First-principles data

GaIn2As3 (space group P3m1, #156)
functional: PBEsol+D3
remark: doubtful: it includes the strain energy of another functional's geometry
E_form: -0.22 eV/atom

YAlGa2N4 (space group Cm)
functional: GGA-PBE
m_e*: 0.16 mₑ

TiZrBa2O6 (space group P4/mmm, #123), -0.5% biaxial strain in the (110) plane
functional: GGA-PBE
m_e*: 0.64 mₑ

CO2 (space group C2/c, #15)
functional: GGA-PBEsol
calculated density: 3.526 g/cm^3
nearest-neighbor distance averaged over all atoms: 1.376 angstrom
unit-cell edge length a: 6.027 angstrom
b-axis length: 10.51 angstrom
c lattice constant: 6.035 angstrom
angle between the a and c axes of the conventional cell: 119.9 deg
expt.: CO2 (solid, Pa-3): density = 1564 kg/m³ (194.75 K, solid at sublimation point)

HfZr2WN4 (space group P3m1), at 4.5 GPa
functional: GGA-PBE
volume per atom: 11.3 Å3/atom

Ca2Ge (space group Fm-3m, #225)
functional: DFT-LDA
bulk modulus K: 40 GPa

CaBaF2Br2 (space group R3m, #160)
functional: PBE+D3
remark: without LO-TO splitting
top zone-centre optical mode: 300 1/cm

K3Sb (space group Fm-3m), at 2 GPa
functional: DFT-LDA
minimum optical phonon frequency ω_min at the Γ point (imaginary modes negative): 83.64 1/cm

Ti2W5 (space group Fmmm), +2% uniaxial strain along [100], other dimensions held
functional: RPBE
D(E) averaged from about 0.2 eV below to about 0.2 eV above E_F: 0.850 states/eV per atom

3C-Ag
functional: rSCAN
D(E) averaged from about 0.2 eV below to about 0.2 eV above E_F: 0.257 states/eV per atom
Fermi velocity averaged over the Fermi surface: 14.72 10⁵ m/s
Hill shear modulus: 30.86 GPa
Young's modulus (Voigt–Reuss–Hill average): 84.37 GPa
elastic constant C11: 127.6 GPa
elastic constant C12: 94.91 GPa
expt.: shear modulus = 27 GPa, Young's modulus = 76 GPa (fcc, 293 K), C11 = 124 GPa (single crystal, 300 K), C12 = 93.4 GPa (fcc, 298 K)

GeHfO4 (space group F-43m)
functional: GGA-PBEsol
minimum optical phonon frequency ω_min at the Γ point (imaginary modes negative): -29.92 1/cm

Ge2CO2 (space group I-4m2, #119)
functional: PBE+D3
bulk modulus K: 62 GPa